Task: estimate the rev-vdW-DF2 result for tetragonal CdHg₄S₅ in No. 119.
Answer: calculated E_g 0.00 eV

Q: What does DFT-PBE give for double perovskite Ba₂CuWO₆ (remark: doubtful: the run may have ended in a false, metastable or unconverged electronic or spin state)?
A: The calculated E_g is 0.00 eV.

Task: estimate the HSE06@PBE result for trigonal Mo₂Se₃Te in No. 156 (biaxially strained by +1.2% in the (0001) plane).
Answer: calculated E_g 0.78 eV
In the lab, Mo2Se3Te (alloy, P63/mmc) shows an optical gap of 1.42 eV (1 layer, photoluminescence peak).

Task: estimate the rSCAN result for hexagonal Lu₂InGaSe₆ in No. 187 (at 6 GPa).
Answer: calculated E_g 0.00 eV

Task: estimate the RPBE result for orthorhombic TaNb₃AsP₃ in No. 25 (uniaxial strain ε = +1.5% along [100]).
Answer: calculated E_g 0.00 eV

Q: What does DFT-HSE06 give for K2InBO4 in F-43m?
A: The calculated E_g is 3.65 eV.

Task: estimate the LAK result for orthorhombic SnSiO₄ in No. 51.
Answer: calculated E_g 2.88 eV

Q: What does PBE0@PBE give for GaAlPSb in Pmm2 (remark: doubtful: the step to a band edge, which was taken from another method's bands, may not hold here)?
A: The calculated E_g is 1.56 eV.

Q: What does HSE06@PBE give for AlAs (biaxially strained by -2% in the (001) plane)?
A: The calculated E_g is 1.92 eV.
Experimentally, unstrained AlAs (zinc blende, F-43m) has a band gap of 2.15 eV (300 K, indirect).

Q: What does rSCAN give for cubic AuSn₂ in No. 225 (in the AuGa₂ lattice)?
A: The calculated E_g is 0.00 eV.
Experimentally, unstrained AuSn2 (Pbca) has a band gap of 0 eV (a metal, no gap).

Task: estimate the PW91 result for rhombohedral Al₂AsSb in No. 160 (+1.5% (0001) biaxial strain, out-of-plane dimension fixed).
Answer: calculated E_g 0.27 eV

Q: What does PBE+D3(BJ) give for InAl2As3 in P3m1?
A: The calculated E_g is 0.80 eV.

Q: What does DFT-PBE give for a 2D form of MoSTe (uniaxially strained by +1% along a shortest lattice vector)?
A: The calculated E_g is 0.90 eV.

Q: What does DFT-PBE give for monoclinic HfNbN₂ in No. 12?
A: The calculated E_g is 0.00 eV.

Task: estimate the DFT (LDA) result for RuSi in Fm-3m.
Answer: calculated E_g 0.00 eV
In the lab, RuSi (P213) shows a band gap of 0.31 eV (activated resistivity).

Q: What does DFT-PBE give for rutile VO₂ (uniaxial strain ε = +1% along [100])?
A: The calculated E_g is 0.00 eV.
As measured, unstrained VO2 (P21/c) has a band gap of 0.6 eV.

Task: estimate the PBE0@PBE result for hexagonal SrIn₂SbP in No. 186.
Answer: calculated E_g 0.48 eV

Q: What does HSE06@PBE give for trigonal Ga₇InP₈ in No. 156?
A: The calculated E_g is 1.70 eV.

Task: estimate the GW (G0W0@PBE) result for trigonal MgZnO₂ in No. 156.
Answer: calculated E_g 3.09 eV
In the lab, MgZnO2 (alloy, P63mc) shows a band gap of 4.5 eV (film).

Task: estimate the DFT (LDA) result for monoclinic HfZr₃S₂Se₆ in No. 6 (uniaxial strain ε = -1.5% along [010]) (remark: doubtful: the gap is so narrow that the bands may be crossed or inverted).
Answer: calculated E_g 0.06 eV

Q: What does LAK give for rocksalt TaC (uniaxial strain ε = +1.5% along [111])?
A: The calculated E_g is 0.00 eV.

Task: estimate the GW (G0W0@PBE) result for rhombohedral RuFe₃Si₄ in No. 146 (remark: doubtful: the step to a band edge, which was taken from another method's bands, may not hold here).
Answer: calculated E_g 0.16 eV

Task: estimate the DFT-HSE06 result for trigonal Mg₄Sn₃SiP₈ in No. 156.
Answer: calculated E_g 0.18 eV

Task: estimate the HSE06@PBE result for Sr2ZrGeO6 in Fm-3m.
Answer: calculated E_g 6.34 eV

Q: What does PBEsol+D3(BJ) give for orthorhombic SnGeO₄ in No. 65?
A: The calculated E_g is 0.49 eV.

Q: What does DFT-PBEsol give for trigonal WSiC₂ in No. 156 (-3% (0001) biaxial strain, out-of-plane dimension fixed)?
A: The calculated E_g is 0.00 eV.

Q: What does HSE06@PBE give for monoclinic K₂O₆IBr in No. 8?
A: The calculated E_g is 3.41 eV.

Task: estimate the DFT-PBE result for a 2D form of SnPtS₄.
Answer: calculated E_g 1.24 eV

Q: What does DFT-PBE give for cubic RuSe₂?
A: The calculated E_g is 0.17 eV.
Experimentally, RuSe2 (Pa-3) has a band gap of 0.9 eV.

Task: estimate the DFT-PBE result for monoclinic Co₃ZnF₈ in No. 10 (uniaxial strain ε = +1.5% along [010]).
Answer: calculated E_g 0.51 eV

Task: estimate the SCAN result for cubic HfO2 in Fm-3m.
Answer: calculated E_g 4.25 eV
When HfO2 (monoclinic, P21/c) is measured, the band gap is 5.7 eV.

Task: estimate the DFT-HSE06 result for tetragonal Ge₂HfSnO₆ in No. 123.
Answer: calculated E_g 2.56 eV